PET-MAD-S 1.6 (machine-learned potential) gives LaB12Pb [P4/mmm] (-2% biaxial strain in the (001) plane) an average volume per atom of 10.1 Å3/atom.
In the lab, unstrained O2Ti (I41/amd) shows a volume of 11.35 Å³/atom (298 K, diffraction). GGA-PBE predicts that anatase O₂Ti [I4₁/amd] (under biaxial strain of -0.8% in the (100) plane) has an average volume per atom of 11.6 Å3/atom.
MACE-MPA-0 (machine-learned potential) gives BaO₃Si [Amm2] (under biaxial strain of -2% in the (001) plane) an average volume per atom of 13.6 Å3/atom.
PET-MAD-S 1.6 (machine-learned potential) predicts that AuBiHg₂ [F-43m] has an average volume per atom of 24.0 Å3/atom.
PET-MAD-S 1.6 (machine-learned potential) gives Ti2NbVN4 [C2/m] (+1.2% biaxial strain in the (001) plane) an average volume per atom of 9.8 Å3/atom.
SevenNet-0 (machine-learned potential) predicts that Si₄VW [C2/m] has an average volume per atom of 13.3 Å3/atom.
GGA-PBEsol predicts that KLaO₆Ti₂ [Amm2] has an average volume per atom of 11.7 Å3/atom.
PBE+D3(BJ) gives In6Ga2Te3Se5 [Pm] (-2% biaxial strain in the (001) plane) an average volume per atom of 29.6 Å3/atom.
GFN1-xTB (tight binding) predicts that ordered Si₀.₅Ge₀.₅ [R-3m] has an average volume per atom of 23.0 Å3/atom.
PET-OMat-S (machine-learned potential) predicts that ordered Ge₀.₂₅Si₀.₇₅ [R3m] has an average volume per atom of 21.1 Å3/atom.
GGA-PBEsol predicts that GeO₆PbTi₂ [P4/mmm] (pressurized to 10 GPa) has an average volume per atom of 11.2 Å3/atom.
GGA-PBE predicts that GeS₄Sb₂ [I-4m2] (pressurized to 1 GPa) has an average volume per atom of 23.1 Å3/atom.
PBE+D3(BJ) predicts that MoReS₂Te₂ [Pm] has an average volume per atom of 20.8 Å3/atom.
GGA-PBE predicts that ordered Ge₀.₃₁₂₅Si₀.₆₈₇₅ [Pm] (under biaxial strain of -1% in the (010) plane) has an average volume per atom of 21.0 Å3/atom.
r²SCAN gives AgCuIn [Cm] (under biaxial strain of +1% in the (001) plane) an average volume per atom of 16.9 Å3/atom.
GGA-PBEsol gives GeNV₃ [Cmcm] (pressurized to 2.5 GPa) an average volume per atom of 11.4 Å3/atom.
PBE+SOC predicts that GeO₅W [I4mm] (pressurized to 20 GPa) has an average volume per atom of 14.3 Å3/atom.
Measurements on unstrained SrTiO3 (Pm-3m) find a volume of 11.85 Å³/atom (diffraction). r2SCAN+rVV10 predicts that cubic SrTiO3 [Pm-3m] (-2% uniaxial strain along [110]) has an average volume per atom of 11.7 Å3/atom.
As measured, O2Zr (P21/c) at ambient pressure has a volume of 11.74 Å³/atom (diffraction). PET-MAD-S 1.6+D3(BJ) (machine-learned potential) predicts that monoclinic O₂Zr (pressurized to 4 GPa) has an average volume per atom of 11.3 Å3/atom.
GGA-PBE gives Li2SnPbI6 [P4/m] an average volume per atom of 44.8 Å3/atom.
GGA-PBEsol predicts that O₇Sc₂SiTi [Cm] (+1% strain applied along the [100] axis) has an average volume per atom of 12.3 Å3/atom.
GGA-PBEsol predicts that Be₂F₆Zn [C222] (under biaxial strain of +0.8% in the (001) plane) has an average volume per atom of 15.1 Å3/atom.
In the lab, Nb (Im-3m) shows a volume of 17.98 Å³/atom (diffraction). optB86b-vdW gives Nb [Fm-3m] an average volume per atom of 18.6 Å3/atom.
In the lab, Ti (P63/mmc) shows a volume of 17.66 Å³/atom (diffraction). GGA-PBEsol predicts that Ti [P6/mmm] has an average volume per atom of 16.5 Å3/atom.